DFT results

Formula, Symmetry, Theory, Result, experiment
BaHgS2, Pmc21, "r2SCAN, static, by perturbation theory", powder's static d 11.62 pm/V; largest static d for like polarisations 18.80 pm/V, -
Li2Pb2Te3, "P-3m1, no. 164", HSE06, theoretical least direct gap 1.72 eV, -
titanium(IV) oxide (TiO2), "Pmmn, no. 59", HSE06, theoretical least direct gap 4.69 eV, "TiO2 (anatase, I41/amd): smallest direct gap = 3.5 eV"
ZrReSi, P-62m, r2SCAN, volume 16.0 Å³/atom, -
Y2N, "R-3m, no. 166", r2SCAN, largest atomic moment 0.13 μB; magnetisation 0.00 T; size of the spin polarisation at Fermi level 0.0 %; lead of parallel spins over the best other order -15 meV per magnetic atom, -
CaRh3CdSn, P3m1, PBE, net magnetic moment 0.00 μB/atom, -
NbSBr, "R3m, no. 160", "r2SCAN+D4, averaged at 300 K", mean hole mass 0.91 mₑ, -
neighborite (sodium magnesium trifluoride), -, r2SCAN+rVV10, formation energy -3.55 eV/atom, "formation enthalpy = -1702 kJ/mol (powder, 298 K, precipitation calorimetry)"